1. GaAl₂P₃ (space group Imm2), (010) face, 5.8 Å thick layer: GGA-PBEsol surface energy 1.08 J m-2
2. Ni₃Pb₂S₂ (space group R3̄m), neutral Pb monovacancy (V_Pb) (8-fold site), relative to the pure elements, supercell of 28 atoms: GGA-PBEsol (remark: doubtful) energy of formation 1.81 eV
3. zinc-blende CdS (space group F4̄3m), (110) face, 14.4 Å thick layer: PET-MAD-S 1.6 (machine-learned potential) surface energy 0.46 J m-2
4. ordered SnS₀.₅Te₀.₅ (space group Cm), (010) face, 6.4 Å thick layer: LDA valence band maximum below the vacuum level 4.43 eV
5. HfSSe (space group P3m1), neutral Hf vacancy, 27-atom cell, from the pure elements: optB86b-vdW (remark: doubtful: it includes the strain energy of another functional's geometry) energy of formation 7.11 eV
6. orthorhombic tridymite (SiO₂) (space group C222₁): SevenNet-0+D3(BJ) (machine-learned potential) volume 14.6 Å^3/atom [experimental value: volume 15.08 Å³/atom (diffraction)]
7. InAlS₃ (space group Cc): GGA-PBEsol CBM effective mass 0.27 mₑ
8. ordered Sn₀.₅Si₀.₅O₂ (space group I4̄): HSE calculated bandgap energy 4.96 eV
9. BaYbPBr (space group R3m), (11-20) surface, 4.4 Å film: HSEsol (remark: 4f levels left out) CBM depth below vacuum 1.92 eV
10. Cu2PbGeS4 (space group I-4), under -1.2% of biaxial strain in the (001) plane (on the ordered crystal's own axes): GGA-PBEsol a-axis lattice constant 5.414 Å, c-axis lattice parameter 11.48 Å
11. 2H ε-GaSe, nanosheet, 1-layer slab: PBE+D3 valence band maximum below the vacuum level 5.89 eV [experimental value: GaSe (P-6m2): ionisation energy 5.4 eV (ultraviolet photoemission in ultrahigh vacuum)]
12. Al₂GeSiO₇ (space group Cm), (010) face, 11.8 Å thick layer: GGA-PBE (remark: doubtful: it includes the strain energy of another functional's geometry) surface energy 1.68 J m-2
13. ordered BaZr₀.₅Ti₀.₅O₃ (space group P4mm): GGA-PBEsol a-axis lattice constant 5.739 Å, c-axis lattice parameter 4.174 Å
14. InGaAlAs3 (space group P3m1), neutral As vacancy (next to 3 Al and 1 In), 24-atom cell, from the pure elements: r²SCAN energy of formation 3.80 eV
15. Co₂FeAl (space group Fm3̄m), substitutional Ni impurity at the Fe site (Ni_Fe), 1 of 8 replaced: GGA-PBE a-axis lattice constant 5.694 Å, mean dopant–neighbour distance over the 8 closest atoms 2.465 Å, relative variation of the volume per atom -0.181 %
16. GaAlO3 (space group R-3), (0001) surface, 8.8 Å film: PBE+D3(BJ) valence band maximum below the vacuum level 6.61 eV